{"formula": "MoTi2Sb", "sg": "P4/mmm", "xc": "DFT-PBEsol", "calculated band gap [eV]": 0.00}
{"formula": "CdAuCsTe2", "sg": "Cmme", "xc": "SevenNet-0 (machine-learned potential)", "formation energy per atom [eV atom⁻¹]": -0.64}
{"formula": "NbTaHf2C4", "sg": "P2/m", "xc": "PET-OMat-S (machine-learned potential)", "G_VRH [GPa]": 183.6, "VRH-averaged elastic modulus E [GPa]": 446.8, "VRH Poisson's ratio": 0.217, "polycrystalline P-wave velocity [km s⁻¹]": 6.538, "transverse sound velocity v_t of the polycrystalline aggregate [km s⁻¹]": 3.931, "Debye temperature from elastic constants [K]": 567.6}
{"formula": "GaSiO3", "sg": "P-31m", "xc": "DFT-PBEsol", "harmonic mean of the directional hole effective masses [m_e]": 1.079, "G_VRH [GPa]": 73.15, "VRH-averaged elastic modulus E [GPa]": 188.2, "C11 [GPa]": 306.8, "C12 [GPa]": 104.5}
{"formula": "Cd3Mg2SSe4", "sg": "Imm2", "xc": "DFT-r2SCAN", "static ε_r": 8.3}
{"formula": "WSi3C4", "sg": "Amm2", "case": "under biaxial strain of -4.5% in the (001) plane", "xc": "DFT-r2SCAN", "remark": "without LO-TO splitting", "maximum zone-center phonon frequency (no LO-TO splitting) [cm^-1]": 898}
{"formula": "CdI2-type silicon disulfide", "sg": "P-3m1", "case": "under +2.4% shear between [11-20] and [0001]", "xc": "DFT (LDA)", "strain energy E_s [meV per atom]": 0.395, "tangential stress [GPa]": 0.287}
{"formula": "rutile NbO2", "sg": "P42/mnm", "expt.": "NbO2 (I41/a): band gap 0.88 eV", "xc": "DFT-PBEsol", "calculated band gap [eV]": 0.00}
{"formula": "YScAlN3", "sg": "P3m1", "case": "+2% uniaxial strain along [0001]", "xc": "LAK", "harmonic mean of the directional hole effective masses [m_e]": 0.455, "strain energy E_s [meV per atom]": 6.010, "σ (uniaxial, tension positive) [GPa]": 8.347}
{"formula": "SiBiSe3", "sg": "P-31m", "xc": "r2SCAN+D3(BJ)", "m_e* [m_e]": 0.36}
{"formula": "sodium carbide", "sg": "Immm", "expt.": "NaC (I41/acd): highest zone-centre phonon 1845 cm⁻¹ (powder, Raman)", "xc": "DFT-PBEsol", "remark": "without LO-TO splitting", "maximum zone-center phonon frequency (no LO-TO splitting) [cm^-1]": 1866}
{"formula": "B2AsN", "sg": "P-4m2", "case": "+1.5% biaxial strain in the (001) plane", "xc": "DFT-r2SCAN", "frequency of the lowest Γ-point optical mode (negative values denote imaginary frequencies) [cm^-1]": 313.2}
{"formula": "layered hexagonal MoMgN2", "case": "under biaxial strain of +4.5% in the (10-10) plane", "expt.": "unstrained MoMgN2 (P63/mmc): a = 2.911, c = 10.55 Å (powder XRD)", "xc": "DFT-r2SCAN", "cell length c [Å]": 11.00, "calculated density [g/cm³]": 5.950, "average nearest-neighbor distance ⟨d_NN⟩ [Å]": 2.125, "shortest Mg–X distance (X in the first shell) [Å]": 2.182, "largest Mg–ligand distance in the first coordination shell [Å]": 2.250, "perpendicular strain ε_⊥ along the (10-10) normal [%]": -1.785}
{"formula": "La2Sr2O2Te3", "sg": "C2/m", "xc": "DFT-PBEsol", "remark": "doubtful", "static ε_r": 17.2}
{"formula": "RbCsS", "sg": "F-43m", "xc": "DFT-HSE06", "m_e* [m_e]": 0.35}
{"formula": "AgCoZnGa", "sg": "F-43m", "xc": "DFT-HSE06", "DOS within ~0.2 eV of E_F [states/eV per atom]": 0.196, "DOS spin polarization near E_F [%]": -9.99, "largest local magnetic moment (spin contribution) [μ_B]": 1.928}
{"formula": "calcium nitride", "sg": "C2/m", "xc": "DFT-HSE06", "cell volume per atom [Å³ per atom]": 17.2}
{"formula": "bismuth trifluoride", "sg": "Cmcm", "xc": "HSE06+D3", "frequency of the lowest Γ-point optical mode (negative values denote imaginary frequencies) [cm^-1]": 27.80}
{"formula": "ZnCd2Se3", "sg": "I-4m2", "case": "pressurized to 6 GPa", "xc": "DFT-PBEsol", "cell volume per atom [Å³ per atom]": 24.0}
{"formula": "SrCdCu4O6", "sg": "Pmm2", "xc": "WC", "DOS within ~0.4 eV of E_F [states/eV per atom]": 0.299}
{"formula": "antiperovskite tetramanganese nitride", "sg": "Pm-3m", "case": "under uniaxial strain of +0.5% in the [001] direction", "expt.": "unstrained Mn4N (Pm-3m): volume 11.57 Å³/atom (diffraction)", "xc": "r2SCAN+rVV10", "cell volume per atom [Å³ per atom]": 12.6}
{"formula": "NbZrCN", "sg": "R3m", "xc": "DFT-PBEsol", "formation energy per atom [eV atom⁻¹]": -1.21}
{"formula": "MgCd3S3Te", "sg": "R3m", "xc": "DFT-PBEsol", "frequency of the lowest Γ-point optical mode (negative values denote imaginary frequencies) [cm^-1]": 45.74}
{"formula": "Mg2PtZn", "sg": "P4/mmm", "xc": "PET-MAD-S 1.6 (machine-learned potential)", "frequency of the lowest Γ-point optical mode (negative values denote imaginary frequencies) [cm^-1]": 78.88}